Simulation summary

rev-vdW-DF2 run on monoclinic MnCl2 (space group C2/m), +3% shear deformation between [010] and [100] (remark: doubtful) finished: electron band mass = 2.26 m0
PBE+D3(BJ) run on NbW3Se6Te2 (space group Pm) finished: ΔEf = -0.50 eV atom⁻¹
DFT-PBE run on HfO2 (space group Pca21), -1% biaxial strain in the (001) plane finished: first-shell Hf bond distance (max.) = 2.232 angstrom, strain perpendicular to the (001) plane = 0.597 %
DFT-PBEsol run on tetragonal SnZrBa2O6 (space group P4/mmm) finished: elastic tensor component C33 = 308.4 GPa, elastic tensor component C44 = 88.88 GPa, Poisson's ratio from the Hill-averaged bulk and shear moduli = 0.245, speed of sound (longitudinal, polycrystalline) = 6.530 km/s, transverse elastic wave velocity in the polycrystal = 3.793 km/s, Debye temperature from elastic constants = 515.9 K
rVV10 run on tetragonal CuSn2Cd3O6 (space group P4mm) finished: N(E) within ~0.4 eV of EF = 0.211 states/eV per atom
DFT-r2SCAN run on rhombohedral Cu6Pt (space group R-3m), at 5 GPa finished: N(E) within ~0.2 eV of EF = 0.307 states/eV per atom
DFT-PBE run on In2Bi (space group P6/mmm) finished: mean Fermi speed = 9.279 10⁵ m/s
DFT-PBE run on Hf3TiSe8, sheet, +1% uniaxial strain in its plane, at right angles to a shortest lattice vector finished: ionisation energy = 5.47 eV
DFT-PBE run on CdInAlSe4, sheet finished: E_vac − E_CBM = 4.56 eV
DFT-PBE run on GeBiSbTe4, ultrathin sheet, uniaxially strained by +3% along a shortest lattice vector, transverse dimensions unchanged finished: total energy per atom referenced to zero strain = 4.986 meV atom⁻¹, uniaxial membrane stress (negative in compression) = 2.361 N/m
DFT-PBEsol run on cubic Pt2TiLa (space group Fm-3m) (remark: not the ground state) finished: ΔEf = -0.58 eV atom⁻¹
DFT (LDA) run on 1T-PtSe2 (space group P-3m1), under biaxial strain of -1.2% in the (0001) plane finished: N(E) within ~0.2 eV of EF = 0.260 states/eV per atom
EAM (force field) run on monoclinic Al3Cu4 (space group C2/m), under biaxial strain of +1% in the (001) plane finished: total energy per atom referenced to zero strain = 1.189 meV atom⁻¹, average in-plane stress (tensile positive) = 1.470 GPa
DFT (LDA) run on 1T-HfSe2, under biaxial strain of -3% in the (0001) plane finished: volume = 22.1 Å^3/atom
revPBE run on rhombohedral VLiO2 (space group R-3m), -3% strain along [0001], no Poisson relaxation finished: calculated band-gap energy = 0.00 eV
PET-OMAD-S (machine-learned potential) run on tetragonal ZnAgPt6 (space group P4/mmm) finished: min. optical phonon freq. at Γ (imag. as negative) = 76.90 cm^-1
DFT-PBEsol run on tetragonal Pb2RbCsI6 (space group P4/mmm) finished: volume = 49.0 Å^3/atom
DFT-r2SCAN run on rhombohedral ordered Cs0.5Na0.5Cl (space group R-3m) finished: electron band mass = 0.43 m0
DFT-PBE run on orthorhombic Ti2ZrHfO8 (space group Amm2) finished: unit-cell edge length a = 3.512 angstrom, length of lattice vector b = 7.012 angstrom, lattice parameter c = 10.55 angstrom, density ρ = 6.308 g cm⁻³, mean nearest-neighbour distance = 1.985 angstrom
ADP (force field) run on Ni, at 12 GPa finished: volume = 10.3 Å^3/atom; vs experiment: Ni (Fm-3m) at ambient pressure: volume 10.94 Å³/atom (diffraction)
PBE+D3(BJ) run on cubic Cs3Sb, under biaxial strain of +1.6% in the (110) plane finished: volume = 49.9 Å^3/atom
PET-OMat-S (machine-learned potential) run on cubic HgRu3C (space group Pm-3m), under uniaxial strain of -1% in the [110] direction finished: volume = 13.7 Å^3/atom
rev-vdW-DF2 run on trigonal ordered WSe0.5Te1.5 (space group P3m1), under uniaxial strain of -2.4% in the [11-20] direction finished: volume = 23.9 Å^3/atom
DFT-PBEsol run on beta-Si3N4 (space group P63/m), -0.5% uniaxial strain along [0001] finished: unit-cell edge length a = 7.655 angstrom, lattice parameter c = 2.904 angstrom, density ρ = 3.161 g cm⁻³, mean nearest-neighbour distance = 1.740 angstrom, minimum first-shell distance around Si = 1.738 angstrom, first-shell Si bond distance (max.) = 1.746 angstrom; vs experiment: unstrained Si3N4 (β, P63/m): density 3.2 g/cm³ (whisker); unstrained Si3N4 (β, hexagonal, P63/m): a = 7.604, c = 2.908 Å